r2SCAN predicts that GaAlAs2O8 (space group P-1, #2) has a B_0 of 240 GPa.

r2SCAN predicts that TaGa2Si (tantalum gallium silicide) (space group I4/mmm, #139) has a total magnetic moment per atom of 0.0 μB per atom.

HSE06 gives ScIn3O6 (scandium indium oxide) (space group Ia-3, #206) an atomic volume of 13 Å^3/atom.

r2SCAN predicts that the (12-30) surface of La7Rh6 (space group P63/m) has an E_surf of 0.9 J m⁻².

r²SCAN+U+rVV10 predicts that Cu3O2(BO3) (space group P21/c, #14) has a ΔE_f of -1.2 eV/atom.

r²SCAN+rVV10 gives Mg8Hg7RhTe16 (magnesium mercury rhodium telluride) (space group R3m, #160) a shear modulus G of 13 GPa and a modulus of elasticity in tension of 36 GPa.

r²SCAN+rVV10, harmonic gives TlIn2F7 (thallium indium fluoride) (space group C2/m, #12) a min ω_opt(Γ) (r2SCAN, < 0 if imaginary) of 27 1/cm, an ω_max(Γ) (r2SCAN, no LO-TO splitting) of 560 1/cm, a minimum r2SCAN phonon frequency at cell-doubling zone-boundary points (negative if imaginary) of 20 1/cm, a largest-magnitude imaginary frequency in the r2SCAN phonon spectrum (shown as negative, 0 if none) of 0 1/cm, a highest r2SCAN phonon frequency of 579 1/cm and a phonon DOS centroid (r2SCAN) of 237 1/cm.

r2SCAN gives the (001) surface of Ag2MgSn3Se4S4 (space group C2/m) an E_surf of 0.4 J m⁻².

r2SCAN gives ThZr5C4N2 (space group P21/m, #11) a calculated VBM–CBM gap of 0.0 eV.

r²SCAN with the RPA's correction predicts that a neutral O monovacancy (VO) in Li12BiNb3O16 (lithium bismuth niobium oxide) (space group R3m, #160) has a RPA-corrected oxygen vacancy formation energy of 1.81 eV.

r2SCAN predicts that Re5RuN2 (rhenium ruthenium nitride) (space group P2/m, #10) (remark: with spin-orbit coupling) has an energy above the convex hull of competing phases of 42 meV per atom.

r2SCAN gives V5Ge3 (vanadium germanide) (space group P63/mcm, #193) a B_0 of 124 GPa.

NEVPT2 predicts that MgTi(BO3)2 (space group R-3) has an E(³T_2) of Ni²⁺ of 0.96 eV, a ³T1(F) crystal-field transition energy of divalent nickel of 1.63 eV and an energy of the ³T_1(³P) absorption band of Ni²⁺ of 3.26 eV.

r²SCAN+rVV10 predicts that NiNbF8 (space group P-1) has an atomic volume of 13 Å^3/atom.

r2SCAN predicts that the (101) facet of rutile NbO2 (space group P42/mnm, #136) has an E_surf of 1.1 J m⁻².

r2SCAN predicts that NaY2Al3Hf2O12 (space group I41/acd, #142) has a ΔE_f of -3.5 eV/atom.

As measured, Al0.8In0.2N (alloy, P63mc) has a band gap of 4.44 eV (film, in the basal plane, 300 K, spectroscopic ellipsometry). evGW0 gives InAl4N5 (space group Cmc21) a calculated VBM–CBM gap of 4.9 eV.

r²SCAN+U predicts that CrSb2O6 (space group C2/c, #15) has a largest atomic magnetic moment of 2.43 Bohr magnetons, a net magnetization of 0.00 T and an energetic preference for ferromagnetism over the lowest-lying alternative ordering of -8 meV per magnetic atom.

PBEsol gives KMnO2 (potassium manganese oxide) (space group Cmcm, #63) a largest atomic magnetic moment of 2.67 Bohr magnetons, a net magnetization of 0.00 T and an energetic preference for ferromagnetism over the lowest-lying alternative ordering of -240 meV per magnetic atom.

HSE06 gives NdCuS2 (neodymium copper sulfide) (space group P21/c, #14) (remark: 4f levels left out) a calculated smallest direct gap of 2.07 eV.

r2SCAN gives the (201) facet of HgZn2Si3As6 (space group I212121, #24) an E_surf of 0.7 J m⁻².

r²SCAN+rVV10 gives Ag39Te4 (silver telluride) (space group P-42m, #111) a B_0 of 88 GPa.

r2SCAN gives Pt15RuAsS15 (space group P1, #1) a ΔE_f of -0.4 eV/atom.

r2SCAN predicts that MnGe16MoSi6O48 (space group P1) has an atomic volume of 13 Å^3/atom.

r2SCAN predicts that Al3V3O8 (aluminum vanadium oxide) (space group R-3m, #166) (remark: the magnetic order is undecided) has a largest atomic magnetic moment of 1.93 Bohr magnetons, a net magnetization of 0.00 T, a modulus of the electron spin polarization P(E_F) of 0.00 % and an energetic preference for ferromagnetism over the lowest-lying alternative ordering of -196.5 meV per magnetic atom.

r2SCAN predicts that the (11-2) surface of Zr3O3N2 (space group C2/c) has an E_vac − E_VBM of 5.5 eV.

r²SCAN+rVV10 gives the (110) facet of Sr3PtBO2N (space group P4/nmm, #129) an E_surf of 0.9 J m⁻².

r2SCAN gives Ba2CdHfO5 (barium cadmium hafnium oxide) (space group Pnma, #62) a total magnetic moment per atom of 0.0 μB per atom.

PBEsol predicts that La11Cr4ThN20 (lanthanum chromium thorium nitride) (space group P4, #75) has an atomic volume of 14 Å^3/atom.

r²SCAN+rVV10 gives SrSnN2 (space group R-3m) an atomic volume of 14 Å^3/atom.

r²SCAN+rVV10 predicts that ZrTe4 (zirconium telluride) (space group P4/mcc, #124) has a B_0 of 31 GPa.

r2SCAN gives ZnRuF7 (zinc ruthenium fluoride) (space group Imma, #74) a largest atomic magnetic moment of 1.57 Bohr magnetons, a net magnetization of 0.00 T and an energetic preference for ferromagnetism over the lowest-lying alternative ordering of -2 meV per magnetic atom.